Compound & Symmetry & System & Method & Result & measured \\
\hline
Cs2LiWF6 & Fm-3m & - & DFT-PBEsol & N(E) within ~0.2 eV of EF 1.584 states/eV per atom; shear modulus (VRH average) 6.88 GPa; Hill-averaged Young's modulus 19.58 GPa; elastic modulus C11 44.76 GPa; elastic modulus C12 40.58 GPa; elastic modulus C44 14.39 GPa & - \\
SrCO3 & R3m & under uniaxial strain of +1% in the [1-100] direction & BEEF-vdW & volume per atom 13.8 Å³ per atom & unstrained SrCO3 (Pnma): volume 12.84 Å³/atom (diffraction) \\